[SevenNet-0 (machine-learned potential)] Ti₃SiS₈ (No. 12): lowest optical phonon frequency at Γ (imaginary shown as negative) = -164.8 1/cm
[MACE-MPA-0 (machine-learned potential)] W₃Mn₃B₄ (No. 38) (remark: without LO-TO splitting): highest phonon wavenumber at q = 0 (without LO–TO splitting) = 664 1/cm
[DFT (LDA)] Zr₄CN₃ (No. 65): formation energy = -1.9 eV per atom
[PBEsol0] B1 TlCl: calculated E_gap = 3.5 eV; vs experiment: TlCl (Pm-3m): band gap = 3.2 eV (single crystal, luminescence excitation spectra)
[B3LYP] AlB₂P₂As (No. 156): calculated direct gap E_g,dir = 2.804 eV
[DFT-PBEsol] SnGeO4 (Cmmm), +3% biaxial strain in the (001) plane: calculated E_gap = 0.7 eV
[DFT-PBE] baddeleyite-type HfO₂: unit-cell parameter a = 5.167 Å, unit-cell parameter b = 5.218 Å, unit-cell parameter c = 5.343 Å, theoretical density = 9.848 g/cm3, ⟨d_NN⟩ = 2.094 Å, lattice angle β of the conventional cell = 99.73 °; vs experiment: a = 5.117, b = 5.175, c = 5.291 Å (on the paper's own axes), density = 10.3 g/cm³ (monoclinic, powder)
[WC] Cd₂Sn₂SeTe₃ (No. 123): electronic density of states near the Fermi level (within about 0.2 eV) = 0.205 states/eV per atom